DFT results

Task: estimate the r²SCAN result for tetragonal La3Ta2N6 [I4/mmm].
Answer: bulk modulus K 172 GPa

Task: estimate the r²SCAN result for monoclinic TiTaMo [C2/m].
Answer: bulk modulus K 190 GPa

Task: estimate the r²SCAN result for monoclinic CsCu2Sb2 [C2/m] (no spin).
Answer: bulk modulus K 31 GPa

Q: What does r²SCAN give for hexagonal Hf3Ir2In3 [P-62m]?
A: The bulk modulus K is 144 GPa.

Q: What does r2SCAN+U give for ilmenite-type MnTiO3?
A: The bulk modulus K is 176 GPa.
As measured, MnTiO3 (R-3) has a bulk modulus of 170 GPa.

Q: What does r²SCAN give for TmCoIn5 [P4/mmm]?
A: The bulk modulus K is 79 GPa.

Q: What does r²SCAN give for Sc3Ag4Al4 [Immm]?
A: The bulk modulus K is 93 GPa.

Q: What does r²SCAN give for LaIr3Ge2 [P6/mmm]?
A: The bulk modulus K is 194 GPa.

Task: estimate the r²SCAN result for tetragonal Ag2InGaTe4 [I-4].
Answer: bulk modulus K 44 GPa

Task: estimate the r²SCAN result for antifluorite Na2O.
Answer: bulk modulus K 53 GPa
In the lab, it shows a bulk modulus of 55.6 GPa (synchrotron powder X-ray diffraction in a diamond anvil cell).

Task: estimate the r²SCAN result for hexagonal RuRh [P-6m2].
Answer: bulk modulus K 313 GPa

Q: What does r2SCAN+U+rVV10 give for monoclinic LuWO4 [P2/c]?
A: The bulk modulus K is 184 GPa.